Calculated properties

Within PBE, hexagonal LiCuH2 (lithium copper hydride) (#194) is found to have an atomic volume of 7 Å³ per atom. Within PBE+U, cubic CaCo3Mn4O12 (calcium cobalt manganese oxide) (#204) is found to have an atomic volume of 10 Å³ per atom. In experiments on Pt (Fm-3m) at ambient pressure, the volume is 15.08 Å³/atom (diffraction). Pt (Fm-3m) (at 15 GPa) was studied in PET-OMAD-S (machine-learned potential), where its atomic volume equals 14 Å³ per atom. SiGe (Imm2) was studied in GFN1-xTB (tight binding), where its atomic volume equals 23 Å³ per atom. When TiPdGe (P-62m) is measured, the volume is 15.52 Å³/atom (293 K, diffraction). Within SevenNet-0 (machine-learned potential), hexagonal TiPdGe (titanium palladium germanide) (#189) is found to have an atomic volume of 16 Å³ per atom. Ti5MnBi2 (I4/mcm) was studied in PBE, where its atomic volume equals 19 Å³ per atom. monoclinic Co2 Ge3 Ni2 Si1 (#6) (uniaxial strain ε = -3% along [010]) was studied in LDA, where its atomic volume equals 12 Å³ per atom. trigonal Ge1 Mg1 O3 Zn1 (#156) was studied in SevenNet-0 (machine-learned potential), where its atomic volume equals 14 Å³ per atom. Within r²SCAN+rVV10, orthorhombic Al1 As1 B1 Sb1 (#25) is found to have an atomic volume of 21 Å³ per atom. Within PBEsol, rhombohedral Li2TaNbO6 (lithium tantalum niobium oxide) (#146) (uniaxial strain ε = +1.2% along [11-20]) is found to have an atomic volume of 11 Å³ per atom. GeSi3C3Sn (P3m1) (+2.4% biaxial strain in the (11-20) plane) was studied in PBE, where its atomic volume equals 15 Å³ per atom. In the lab, InN (P63mc) shows a volume of 15.39 Å³/atom (diffraction). Within vdW-DF-cx, wurtzite InN (P63mc) is found to have an atomic volume of 16 Å³ per atom. monoclinic Ge1 Hf1 O7 Y2 (#8) was studied in r2SCAN, where its atomic volume equals 12 Å³ per atom. orthorhombic HfMoNbN3 (hafnium molybdenum niobium nitride) (#44) (16 GPa) was studied in MACE-MPA-0 (machine-learned potential), where its atomic volume equals 11 Å³ per atom. Measurements on YAlO3 (P63/mmc) at ambient pressure find a volume of 12.34 Å³/atom (diffraction). YAlO3 (R32) (at 8 GPa) was studied in r2SCAN, where its atomic volume equals 11 Å³ per atom. In experiments on unstrained GaN (P63mc), the volume is 11.52 Å³/atom (diffraction). Within PBEsol, beta-GaN (+1.2% biaxial strain parallel to (110)) is found to have an atomic volume of 12 Å³ per atom. Experiment gives SiO2 (P41212) at ambient pressure a volume of 14.27 Å³/atom (diffraction). Within PBEsol, alpha-cristobalite SiO2 (8 GPa) is found to have an atomic volume of 11 Å³ per atom. Within SevenNet-l3i5+D3(BJ) (machine-learned potential), rhombohedral Zn2HfSnO6 (zinc hafnium tin oxide) (#146) is found to have an atomic volume of 12 Å³ per atom. Ti3MoS7Se (P3m1) (+2.4% uniaxial strain along [11-20]) was studied in PBE+D3(BJ), where its atomic volume equals 19 Å³ per atom. Within PET-OMat-S (machine-learned potential), orthorhombic ordered In0.5Ga0.5N (#31) (+2% biaxial strain parallel to (001)) is found to have an atomic volume of 14 Å³ per atom. rhombohedral C1 Ge1 Nb2 (#166) was studied in SevenNet-0 (machine-learned potential), where its atomic volume equals 15 Å³ per atom. Within PBE+D3(BJ), monoclinic As1 Cl5 (#14) (remark: doubtful) is found to have an atomic volume of 30 Å³ per atom. Within PBEsol, tetragonal ordered InP0.125As0.875 (#121) (+1.5% biaxial strain parallel to (110)) is found to have an atomic volume of 28 Å³ per atom. orthorhombic VTaO4 (vanadium tantalum oxide) (#65) (-0.5% biaxial strain parallel to (100)) was studied in PBE, where its atomic volume equals 11 Å³ per atom. Within r2SCAN, CdZn4S5 (R3m) is found to have an atomic volume of 21 Å³ per atom. Within GFN1-xTB (tight binding), rhombohedral ordered AlP0.6As0.4 (#160) is found to have an atomic volume of 21 Å³ per atom. Sr2SnZrO6 (Amm2) (at 2 GPa) was studied in rigid-ion Morse (force field), where its atomic volume equals 14 Å³ per atom. trigonal NiCuAl intermetallic (#156) was studied in SevenNet-0 (machine-learned potential), where its atomic volume equals 13 Å³ per atom. trigonal As1 B2 Ga1 N2 (#156) (2.5 GPa) was studied in PET-OMat-S (machine-learned potential), where its atomic volume equals 10 Å³ per atom. Within PET-OMat-S (machine-learned potential), hexagonal ScCrInC (scandium chromium indium carbide) (#187) is found to have an atomic volume of 15 Å³ per atom. In experiments on CuAl (C2/m), the volume is 14.03 Å³/atom (diffraction). cubic CuAl intermetallic (#221) was studied in LDA, where its atomic volume equals 13 Å³ per atom. Within SCAN, tetragonal Li2PbSn intermetallic (#123) is found to have an atomic volume of 21 Å³ per atom.